Simulation summary

Crystal; Space group; experiment; Method; Calculated band gap [eV]
silver indium telluride; Pmc21, #26; AgInTe2 (I-42d): band gap 1.04 eV; HSE; 0.8
Cd1 Mg1 Te6 Zn4; P3m1, #156; -; r²SCAN; 1.5
As1 Co1 Ni1; Pnma, #62; -; r²SCAN; 0.0
B1 Ga1 N2; P-6m2, #187; -; DSH; 3.9